{"formula": "Al₇YN₈", "sg": "Cm", "xc": "evGW0", "theoretical band gap [eV]": 5.2}
{"formula": "RuFeCa₂Si₂", "sg": "P4̄m2", "xc": "r2SCAN+rVV10", "theoretical band gap [eV]": 0.0}
{"formula": "Zn₃Mg₈PbTe₁₂", "sg": "P1", "xc": "DD-r2SCANH with spin-orbit coupling", "theoretical band gap [eV]": 2.5}
{"formula": "wolframite-type NbScO₄", "xc": "TASK", "theoretical band gap [eV]": 4.4, "experiment": "band gap = 4.8 eV (monoclinic wolframite-type, powder, UV-vis diffuse reflectance)"}
{"formula": "YZnPO", "sg": "P4/nmm", "xc": "HSE06 hybrid DFT", "theoretical band gap [eV]": 2.0}
{"formula": "Al₂Ca₄Si₂O₁₁", "sg": "C2", "xc": "PBE0", "theoretical band gap [eV]": 7.3}
{"formula": "WTb₁₆P₁₅", "sg": "Im3̄m", "xc": "DFT (PBEsol)", "remark": "4f levels left out", "theoretical band gap [eV]": 0.0}
{"formula": "InSbSe", "sg": "Pnma", "xc": "HSEsol", "theoretical band gap [eV]": 1.1}
{"formula": "chalcopyrite NaPN₂", "xc": "r2SCAN meta-GGA", "theoretical band gap [eV]": 5.3}
{"formula": "GaSiO3", "sg": "I41/a", "xc": "HSE06 hybrid DFT", "theoretical band gap [eV]": 4.4}
{"formula": "RbSbSe2", "sg": "C2/c", "xc": "r2SCANh", "theoretical band gap [eV]": 2.2}
{"formula": "Pu₂O₂Te", "sg": "I4/mmm", "xc": "r2SCAN meta-GGA", "theoretical band gap [eV]": 0.0}